{"formula": "ordered Sn0.5Ge0.5N", "sg": "Ima2, no. 46", "case": "+3.6% shear strain between [001] and [100]", "xc": "DFT-PBEsol", "mean electron effective mass [m_e]": 0.26}
{"formula": "ordered InGa0.5Al0.5O3", "sg": "Cm, no. 8", "xc": "DFT-PBE", "mean electron effective mass [m_e]": 0.21}
{"formula": "defect chalcopyrite cadmium selenogallate", "case": "+2% biaxial strain in the (110) plane", "observed": "unstrained CdGa2Se4 (I-4): electron mass = 0.14 m_e (single crystal, 13 K, analysis of measured exciton spectra)", "xc": "DFT-r2SCAN", "mean electron effective mass [m_e]": 0.16}
{"formula": "Ga2Al2P3As", "sg": "Pm", "case": "+2.4% biaxial strain in the (100) plane", "xc": "DFT (LDA)", "mean electron effective mass [m_e]": 0.10}